formula, space group, system, theory, remark, result, observed
cryolite-type Na3ScCl6, -, "Ti_Sc, 1 of 4 replaced", DFT (PBE), -, total spin magnetic moment of the cell 1 μ_B; maximum local spin moment 0.803 μ_B, -
Ru-Pt-Ni-Al compound Ru2PtNi2Al5, P4/mmm, "(110) slab, 6.4 Å thick", DFT (r2SCAN), -, vacuum work function 4.76 eV, -
CrB-type zirconium monosilicide, -, -, DFT (PBE), -, atomic volume 17.7 Å³/atom, volume 17.49 Å³/atom (diffraction)
FePtSi2, P21, "(001) surface, 14.1 Å film", DFT (PBE), doubtful, average distance from each atom to its closest neighbor 2.361 Å; height difference between the highest and lowest nuclei in the film 13.07 Å; separation of the closest pair of atoms 2.284 Å, -
MoSeTe, P63mc, "sheet, 1 layer", rev-vdW-DF2, -, heat of formation -0.36 eV/atom, -
KSn2AsBr2(11-20) surface, P-6m2, 8.3 Å thick, hybrid DFT (HSE06), -, CBM depth below vacuum 3.37 eV, -
potassium tantalum niobium oxide (K2TaNbO6), Pm, "Vac_O⁰ (site 1 of 5), periodic cell with 30 atoms", DFT (PBEsol), -, average outward displacement of the defect's nearest neighbors 0.124 Å; max. displacement of host atoms 0.136 Å, -
Pt-Ni compound PtNi3, P4/mmm, "(110) slab, 7.4 Å thick", DFT (PBEsol), -, DOS within ~0.2 eV of E_F 1.744 states/eV per atom; spin polarisation near the Fermi level -66.12 %; maximum local spin moment 0.780 μ_B, -
ordered Ga0.6Al0.4As(010) surface, Cm, 8.1 Å thick, PBE+D3, -, CBM depth below vacuum 3.93 eV, -
ruthenium(IV) sulfide(001) surface, Pnnm, 19.8 Å thick, DFT (PBE), -, CBM depth below vacuum 4.78 eV, -
tantalum niobium oxide (TaNbO5), Pmc21, -, revPBE, doubtful: it includes the strain energy of another functional's geometry, enthalpy of mixing ΔH_mix from the Pbam end members Ta2O5 and Nb2O5 1.704 meV atom⁻¹, -
rock-salt RbF, Fm-3m, "(001) surface, 23.0 Å film", DFT (r2SCAN), -, calculated smallest direct gap 5.759 eV, bulk RbF (Fm-3m): band gap 10.3 eV